First-principles data

BaPbBiTaO$_{6}$ (Cm, No. 8) / LDA / formation energy: -2.51 eV per atom
monoclinic Pb6SeSTe4 (#12) / r²SCAN (remark: doubtful) / hole mass (harmonic mean over directions): 0.134 m_e
BaAgGa$_{3}$ (I4mm, No. 107), +2.4% biaxial strain in the (001) plane / r²SCAN / strain normal to the (001) plane: -2.232 %
GeC (germanium carbide) (R$\bar{3}$m, No. 166), +3% biaxial strain in the (10-10) plane / r²SCAN / lattice constant a: 3.236 Å / lattice constant c: 16.89 Å / density: 5.409 g/cm³ / mean distance to the nearest neighbour: 1.800 Å / shortest distance from Ge to its first shell of neighbours: 2.006 Å / longest distance from Ge to its first shell of neighbours: 2.036 Å
Hf2GaGe3 (R-3m) / PET-OMAD-S (machine-learned potential) (remark: doubtful: the cell is unstable against strain in DFT) / elastic constant C11: 100.1 GPa / elastic constant C12: 107.1 GPa / elastic constant C13: 82.24 GPa / elastic constant C33: 163.6 GPa / elastic constant C44: -4.11 GPa
Rh$_{3}$Cu$_{6}$InSn$_{2}$ (C2/m, No. 12), +4.5% shear strain between [010] and [100] / GGA-PBEsol / lowest optical phonon at the zone centre (negative if imaginary): 73.09 cm⁻¹
NaBaSF (P4/nmm, No. 129), +3.6% uniaxial strain along [001], other dimensions held / r²SCAN / mean distance to the nearest neighbour: 2.729 Å / shortest distance from Ba to its first shell of neighbours: 2.662 Å / longest distance from Ba to its first shell of neighbours: 2.662 Å
Sb$_{2}$Sc$_{2}$SeS$_{3}$Te$_{2}$ (Cm, No. 8) / AK13 / hole mass (harmonic mean over directions): 0.733 m_e
PdNiSi$_{2}$ (Pmn2$_{1}$, No. 31) / HSE / calculated band gap: 0.00 eV
PbZnSe$_{2}$ (R3m, No. 160) / rVV10 / volume: 28.3 Å³ per atom
Nb3Ru (Immm) / HISS / calculated band gap: 0.00 eV
BaRh3B2 (P6/mmm), -1% biaxial strain in the (0001) plane / GGA-PBEsol / lowest optical phonon at the zone centre (negative if imaginary): 87.42 cm⁻¹
marcasite iron ditelluride (Pnnm, No. 58) / GGA-PBEsol / volume: 20.4 Å³ per atom; vs measured: volume = 21.44 Å³/atom (diffraction)
Au$_{3}$NbSe$_{2}$STe (Cm, No. 8) / MS1 / electron effective mass: 0.23 electron masses
SnSb$_{2}$S$_{2}$Te$_{2}$ (R3m, No. 160), +2.4% uniaxial strain along [1-100] / rVV10 / energy relative to the unstrained cell: 2.200 meV/atom / uniaxial stress, positive in tension: 0.877 GPa
HgS (mercury(II) sulfide) (P4$_{2}$/mnm, No. 136) / r²SCAN / density: 7.064 g/cm³ / mean distance to the nearest neighbour: 2.515 Å / lattice constant a: 7.199 Å / lattice constant c: 4.220 Å / mean distance from Hg to its 4 nearest neighbours: 2.574 Å; vs measured: HgS (cinnabar, P3121): density = 8.2 g/cm³ (calculated from cell data, X-ray cell)
LuCuSi (P6$_{3}$mc, No. 186), +1% biaxial strain in the (0001) plane / PET-OMat-S (machine-learned potential) / energy relative to the unstrained cell: 1.318 meV/atom / mean in-plane stress, positive in tension: 1.334 GPa
Ag$_{2}$SnSTe$_{2}$ (Cmc2$_{1}$, No. 36) / PET-OMat-S (machine-learned potential) / formation energy: -0.17 eV per atom
Ni$_{2}$ZrTiO$_{6}$ (R3, No. 146) / optB88-vdW / largest spin moment on one atom: 1.538 μB
MnV$_{4}$W (F$\bar{4}$3m, No. 216) / GGA-PBEsol / density of states within about 0.2 eV of the Fermi level: 0.902 states/eV per atom / spin polarisation near the Fermi level: 57.93 % / shear modulus (Hill average): 77.80 GPa / Young's modulus (Hill average): 206.8 GPa / elastic constant C11: 307.0 GPa / elastic constant C12: 148.5 GPa
V (Im-3m), -0.75% uniaxial strain along [111] / r²SCAN / volume: 13.2 Å³ per atom; vs measured: unstrained V (Im-3m): volume = 13.83 Å³/atom (diffraction)
Pd2AuCu3 (P4/mmm) / BEEF-vdW / volume: 14.5 Å³ per atom
Ca$_{2}$Pt$_{2}$Cd (Immm, No. 71) / r²SCAN / formation energy: -0.89 eV per atom
wurtzite cadmium monoxide (P6$_{3}$mc, No. 186), +2% uniaxial strain along [1-100], other dimensions held / PBE0 / calculated smallest direct gap: 1.740 eV; vs measured: CdO (Fm-3m): smallest direct gap = 2.22 eV (polycrystal, optical, degenerate n-type, annealed at 800 C, Burstein shifted, photocurrent spectroscopy)